1. Al4AsPSb2 (C2): rSCAN (remark: doubtful: it includes the strain energy of another functional's geometry) E_mix (ref. Al₂AsSb and Al₂PSb, both I4̄2d) 1.089 meV per atom
2. CaF2-type PtAl₂, Cr_{Pt} defect, 1 in 8: SOGGA (remark: doubtful: it includes the strain energy of another functional's geometry) ΔE_sub 4.59 eV
3. Co₄Fe₄PdPt₃Ni₄ (C2/m): BEEF-vdW (remark: doubtful: it includes the strain energy of another functional's geometry) E_f -0.03 eV per atom
4. Hf3ZrRu4 (Pmmm), neutral Hf vacancy (site 2 of 2), 32-atom cell, from the pure elements: rev-vdW-DF2 (remark: doubtful: it includes the strain energy of another functional's geometry) formation enthalpy 4.13 eV
5. (0001) Pt₃Pd surface (P6₃/mmc), 9.3 Å film: DFT-PBEsol work function φ 5.68 eV
6. VMo (Pmmn): r²SCAN-L density of states within about 0.4 eV of the Fermi energy 0.878 states/eV per atom
7. Cs₂LiBiCl₆ (Fm3̄m), La_{Bi} defect, 1 in 4: DFT-r2SCAN cell parameter a 10.62 Å, average bond length at the dopant site (6 nearest neighbors) 2.768 Å, volume change per atom 0.787 %
8. Ba₃SrBi₂S (Immm): DFT-HSE06 average nearest-neighbor distance around Ba (CN = 2) 3.221 Å
9. (110) PdAgZnIn surface (F4̄3m), 6.8 Å film: DFT-r2SCAN theoretical bandgap energy 0.00 eV
10. (101̄0) MgLaZn surface (P6̄2m), 6.4 Å film: DFT-HSE06 work function φ 2.71 eV
11. β′-Mg₉Si₅: DFT (LDA) density of states within about 0.4 eV of the Fermi energy 0.102 states/eV per atom
12. SnInS₂Br (P2₁/m), two-dimensional structure, 1 layer: r²SCAN+rVV10 conduction band minimum below the vacuum level 4.39 eV
13. TiNb₂WAl₁₂ (Cmm2), Va_{Nb}⁰ defect (site 1 of 2), 48-atom cell: DFT-PBEsol density of states within about 0.4 eV of the Fermi energy 0.268 states/eV per atom
14. TaVRh6 (P4/mmm), neutral V vacancy, 32-atom cell: r²SCAN+SOC density of states within about 0.4 eV of the Fermi energy 0.744 states/eV per atom
15. (010) BaCaZn surface (C2/m), 6.7 Å film: HSEsol theoretical bandgap energy 0.00 eV
16. (001) MgRuO₄ surface (P2₁/c), 7.5 Å film: MS0 work function φ 5.62 eV
17. Sc₄Ag₂ZnCd (C2/m): DFT (LDA) (remark: doubtful: it includes the strain energy of another functional's geometry) E_mix (ref. Sc₂AgZn and Sc₂AgCd, both Pmma) 6.438 meV per atom
18. wurtzite CdS, Sn_{Cd} defect, 1 in 24: DFT-r2SCAN ΔE_sub 1.60 eV
19. Y₃VPd₁₂ (P4/mmm), Va_{Y}⁰ defect (site 2 of 2), 32-atom cell, from the pure elements: BEEF-vdW (remark: doubtful: it includes the strain energy of another functional's geometry) formation enthalpy 4.56 eV
20. (112̄0) MoRu₂Co surface (P6̄m2), 5.4 Å film: r²SCAN+rVV10 work function φ 4.40 eV
21. (101) MgTi surface (P4/nmm), 16.4 Å film: DFT-r2SCAN work function φ 3.62 eV
22. NbMnAu₂ (P4/mmm), Hᵢ⁰ defect, 32-atom cell, from the pure elements: SevenNet-l3i5 (machine-learned potential) formation enthalpy -0.56 eV
23. (100) Ti₂NbZn surface (I4/mmm), 5.9 Å film: r²SCAN+SOC theoretical bandgap energy 0.00 eV
24. Ag2CdSiS4 (Pmn21), Cr substituting for Cd, 1 in 4: SCAN+rVV10 theoretical largest energy gap near the Fermi level 0.889 eV, theoretical ε(lowest unoccupied) − ε(highest occupied) 0.889 eV; vs experiment: undoped Ag2CdSiS4 (Pmn21): band gap = 2.56 eV (powder, diffuse reflectance)
25. (101̄0) CoMoP₂ surface (P6₃/mmc), 14.2 Å film: DFT-r2SCAN average nearest-neighbour interatomic distance 2.272 Å, extent of the slab's atomic coordinates along the surface normal 13.28 Å, minimum distance between any two atoms 2.149 Å
26. La₄SbSe₂S (Imma), Sb_{S}⁰ defect, 32-atom cell: DFT-r2SCAN average outward movement of the atoms coordinating the defect site 0.130 Å, largest atomic shift in the host crystal 0.144 Å
27. Sr₂SbAsO₆ (C2/m): DFT-PBEsol electron effective mass 0.33 m_0
28. PtCuAl₆ (Pmmm), Zn_{Al} defect (site 1 of 3), 1 in 24: DFT-r2SCAN density of states within about 0.4 eV of the Fermi energy 0.352 states/eV per atom
29. MoSSe (Pnnm), two-dimensional structure, 1 layer: HSE06+D3 conduction band minimum below the vacuum level 3.81 eV
30. (100) Li₂RuSnO₆ surface (Pnn2), 4.9 Å film: DFT-PBEsol largest single-site spin moment (m_max) 0.000 Bohr magnetons
31. BaCuBi (P6̄m2): DFT (LDA) density of states within about 0.2 eV of the Fermi energy 0.297 states/eV per atom, mean Fermi velocity ⟨v_F⟩ 2.206 10⁵ m/s
32. Hf3Ti2S10, sheet: DFT-HSE06 theoretical largest energy gap near the Fermi level 1.409 eV, theoretical ε(lowest unoccupied) − ε(highest occupied) 1.409 eV